Calculated properties

Q: What does PET-OMat-S (machine-learned potential) give for CuAu-ordered Ga₂PAs?
A: The C44 is 53.88 GPa, the ν_H is 0.234, the theoretical Vickers hardness (H_v, empirical model) is 6.407 GPa, the longitudinal wave velocity of the polycrystalline aggregate is 5.169 km/s, the v_t (polycrystal) is 3.047 km/s and the Debye temperature from elastic wave velocities is 357.2 K.

Q: What does SevenNet-l3i5+D3(BJ) (machine-learned potential) give for In5GaSe5S (space group P3m1)?
A: The C44 is 7.08 GPa.

Q: What does PET-OMAD-S (machine-learned potential) give for Ta₃MoVC₅ (space group R3m)?
A: The C44 is 200.7 GPa.

Task: estimate the PET-OMat-S (machine-learned potential) result for InAlNSb (space group P3m1).
Answer: C44 17.28 GPa, ν_H 0.367, longitudinal wave velocity of the polycrystalline aggregate 4.156 km/s, v_t (polycrystal) 1.903 km/s and Debye temperature from elastic wave velocities 227.2 K

Q: What does MACE-MPA-0+D3(BJ) (machine-learned potential) give for HfGeO₄ (space group P4̄2₁m)?
A: The C44 is 107.9 GPa and the ν_H is 0.281.

Q: What does Stillinger-Weber (force field) give for Zn₂HgTe₃ (space group I4̄m2)?
A: The C44 is 19.51 GPa, the ν_H is 0.337, the longitudinal wave velocity of the polycrystalline aggregate is 3.308 km/s, the v_t (polycrystal) is 1.641 km/s and the Debye temperature from elastic wave velocities is 176.3 K.

Q: What does MACE-MPA-0+D3(BJ) (machine-learned potential) give for In₂Ga₂AsBi₃ (space group R3m)?
A: The C44 is 13.04 GPa, the ν_H is 0.363, the longitudinal wave velocity of the polycrystalline aggregate is 3.145 km/s, the v_t (polycrystal) is 1.459 km/s and the Debye temperature from elastic wave velocities is 153.6 K.

Task: estimate the DFT (PBEsol) result for rock-salt TaC (space group Fm-3m).
Answer: C44 183.8 GPa, ν_H 0.226, longitudinal wave velocity of the polycrystalline aggregate 6.688 km/s, v_t (polycrystal) 3.979 km/s and Debye temperature from elastic wave velocities 590.6 K
In experiments on it, the C44 is 190 GPa (B1, single crystal, neutron data), the Poisson's ratio is 0.24 (298 K) and the Debye temperature is 572 K (NaCl type, from elastic constants).

Task: estimate the PET-OMat-S (machine-learned potential) result for NiS (space group P4₂/mmc).
Answer: C44 11.27 GPa, ν_H 0.402, longitudinal wave velocity of the polycrystalline aggregate 5.426 km/s, v_t (polycrystal) 2.200 km/s and Debye temperature from elastic wave velocities 295.4 K
As measured, NiS (P63/mmc) has a Debye temperature of 373 K (calorimetric, low-temperature heat capacity).

Q: What does MACE-MPA-0+D3(BJ) (machine-learned potential) give for InGaS₂ (space group P6̄m2)?
A: The C44 is 6.52 GPa and the ν_H is 0.230.

Q: What does PET-MAD-S 1.6 (machine-learned potential) give for TiSi₅N₈ (space group I4̄)?
A: The C44 is 157.9 GPa and the ν_H is 0.302.

Q: What does MACE-MPA-0 (machine-learned potential) give for AlPbO₂ (space group P6₃/mmc)?
A: The C44 is 34.62 GPa, the ν_H is 0.264, the longitudinal wave velocity of the polycrystalline aggregate is 4.058 km/s, the v_t (polycrystal) is 2.300 km/s and the Debye temperature from elastic wave velocities is 289.5 K.

Q: What does SevenNet-0 (machine-learned potential) give for ZrAlMo₄N₆ (space group P3̄m1)?
A: The C44 is 81.14 GPa.

Q: What does MACE-MPA-0 (machine-learned potential) give for TiSiC₂ (space group P3m1)?
A: The C44 is 59.35 GPa.

Task: estimate the PET-OMat-S (machine-learned potential) result for MnFe₃ (space group R3̄m).
Answer: C44 73.11 GPa, ν_H 0.292, longitudinal wave velocity of the polycrystalline aggregate 5.820 km/s, v_t (polycrystal) 3.154 km/s and Debye temperature from elastic wave velocities 468.5 K

Q: What does DFT (PBE) give for YBi (space group Fm3̄m) (on the lattice of YSb)?
A: The C44 is 19.34 GPa, the ν_H is 0.288, the longitudinal wave velocity of the polycrystalline aggregate is 3.776 km/s, the v_t (polycrystal) is 2.062 km/s and the Debye temperature from elastic wave velocities is 220.2 K.

Q: What does PET-OMat-S (machine-learned potential) give for CdZn2Te3 (space group P63mc)?
A: The C44 is 16.00 GPa.

Task: estimate the DFT (PBE) result for Ga₃As₂Bi (space group I4̄m2).
Answer: C44 33.86 GPa, ν_H 0.262, longitudinal wave velocity of the polycrystalline aggregate 3.842 km/s, v_t (polycrystal) 2.182 km/s and Debye temperature from elastic wave velocities 241.5 K

Q: What does SevenNet-l3i5 (machine-learned potential) give for HgSnSiO (space group R3m)?
A: The C44 is 15.19 GPa, the ν_H is 0.373, the longitudinal wave velocity of the polycrystalline aggregate is 3.339 km/s, the v_t (polycrystal) is 1.502 km/s and the Debye temperature from elastic wave velocities is 175.2 K.

Q: What does PET-OMat-S (machine-learned potential) give for LaOs₃Pb₂ (space group P6/mmm)?
A: The C44 is 37.53 GPa.

Q: What does DFT (PBEsol) give for rock salt HfN?
A: The C44 is 126.3 GPa, the ν_H is 0.254, the longitudinal wave velocity of the polycrystalline aggregate is 6.090 km/s, the v_t (polycrystal) is 3.496 km/s and the Debye temperature from elastic wave velocities is 514.9 K.
Experimentally, HfN (Fm-3m) has a C44 of 150 GPa (rock salt), a Poisson's ratio of 0.25 (cubic) and a Debye temperature of 421 K (calorimetric).

Q: What does DFT (r2SCAN) give for LiScCo4Se8 (space group F-43m)?
A: The C44 is 37.35 GPa, the ν_H is 0.332, the longitudinal wave velocity of the polycrystalline aggregate is 4.584 km/s, the v_t (polycrystal) is 2.297 km/s and the Debye temperature from elastic wave velocities is 285.0 K.

Task: estimate the DFT (PBE) result for MgTlH₃ (space group Pm3̄m).
Answer: C44 35.72 GPa

Task: estimate the GFN1-xTB (tight binding) result for Sn3Ge3Si2 (space group P3m1).
Answer: C44 16.35 GPa, ν_H 0.409, theoretical Vickers hardness (H_v, empirical model) 1.561 GPa, longitudinal wave velocity of the polycrystalline aggregate 3.717 km/s, v_t (polycrystal) 1.457 km/s and Debye temperature from elastic wave velocities 164.2 K